Computed values

When TiTaAlC [P$\bar{3}$m1, #164] is calculated with LDA, the density of states within about 0.2 eV of the Fermi level is 0.280 states/eV per atom.
We ran HSE on K$_2$CoF$_2$Br$_2$ [C2/m, #12] (+1% (001) biaxial strain) (remark: doubtful: two programs disagree under PBEsol) and found that its computed band gap is 4.70 eV.
When Ta$_5$NbN$_6$ [I4/mmm, #139] is calculated with PET-OMAD-S (machine-learned potential), the elastic Debye temperature is 533.0 K.
We ran GGA-PBEsol on Cd$_3$Zn$_3$S$_2$Te$_4$ [Cm, #8] (+1.5% (001) biaxial strain) (remark: without LO-TO splitting) and found that its top optical phonon is 273 cm⁻¹.
When unstrained LaCuO3 (R-3c) is measured, the volume is 11.54 Å³/atom (diffraction). We ran MACE-MPA-0 (machine-learned potential) on LaCuO3 [R-3c] (+2.4% uniaxial strain along [11-20]) and found that its volume is 11.9 Å³ per atom.
We ran r²SCAN on Ga$_2$AlNP$_2$ [I$\bar{4}$m2, #119] and found that its hole mass (harmonic mean over directions) is 0.302 m_e.
In the lab, FePd3 (Pm-3m) shows an ordered moment of 2.86 μB (for Fe, ordered alloy, neutron diffraction). When FePd$_3$ [R$\bar{3}$m, #166] is calculated with r²SCAN, the density of states within about 0.4 eV of the Fermi level is 0.707 states/eV per atom, the spin polarisation near the Fermi level is -46.66 % and the largest spin moment on one atom is 3.585 μB.
When InAl2PAs2 [Immm] (on the lattice of GaAl2PAs2) is calculated with HSE, the lowest optical phonon at the zone centre (negative if imaginary) is 87.85 cm⁻¹.
In experiments on PbO2 (P42/mnm), the optical gap is 1.7 eV (β). When plattnerite (PbO$_2$) is calculated with vdW-DF3-opt1, the computed band gap is 0.00 eV.
When Mg$_4$ZrAg [P4/mmm, #123] is calculated with GGA-PBEsol, the bulk modulus is 56 GPa.
When GaB$_3$N$_4$ [P$\bar{4}$3m, #215] is calculated with GGA-PBEsol, the mean electronic relative permittivity is 4.994, the long-wavelength refractive index (mean over directions) is 2.235 and the birefringence (extraordinary less ordinary index) is 0.000.
When Cs2OsO2F4 [C2/m] (+1.2% uniaxial strain along [001]) is calculated with HSE, the computed band gap is 3.17 eV.
When rock-salt CaO [Fm-3m] (+3.6% shear strain between [110] and [001]) is calculated with rigid-ion Morse (force field), the energy relative to the unstrained cell is 2.509 meV/atom and the shear stress is 1.643 GPa.
When Y$_3$Ru$_2$Pt [P4/mmm, #123] is calculated with r²SCAN+rVV10, the density of states within about 0.2 eV of the Fermi level is 0.367 states/eV per atom.
When ordered Ge$_{0.5}$Si$_{2.5}$N$_4$ [F$\bar{4}$3m, #216] is calculated with r²SCAN+D3(BJ)-ATM, the computed smallest direct gap is 4.189 eV.
When unstrained SnO2 (rutile, P42/mnm) is measured, the band gap is 3.5 eV. When SnO$_2$ [Pbca, #61] (+1% (001) biaxial strain) is calculated with optPBE-vdW, the computed band gap is 0.44 eV.
When TiPd$_2$O$_6$ [P$\bar{3}$1m, #162] is calculated with MACE-MPA-0 (machine-learned potential), the bulk modulus is 191 GPa.
We ran LDA on AlBN2 [P-4m2] (+2% biaxial strain in the (001) plane) and found that its volume is 8.1 Å³ per atom.
When Sc2Te2Se [Cc] (+3% shear strain between [010] and [001]) is calculated with PET-OMat-S (machine-learned potential), the lowest optical phonon at the zone centre (negative if imaginary) is 53.28 cm⁻¹.
When FePb$_2$ [P4$_2$/mnm, #136] is calculated with rVV10 (remark: not the ground state), the net moment is 0.50 μB per atom.
We ran WC on RuPdAl$_2$ [P4/mmm, #123] (remark: doubtful: it includes the strain energy of another functional's geometry) and found that its energy of mixing from PdAl and RuAl in the Pm-3m structure is -86.34 meV/atom.
We ran TASK on Hg$_2$AsI$_2$ [P$\bar{1}$, #2] (at 6 gigapascals) and found that its computed band gap is 1.24 eV.
When CsInRuH6 [P312] is calculated with r²SCAN (remark: doubtful), the hole mass (harmonic mean over directions) is 3.482 m_e.
We ran PET-OMat-S (machine-learned potential) on CuCd$_2$AlSe$_4$ [I$\bar{4}$2m, #121] and found that its volume is 25.8 Å³ per atom.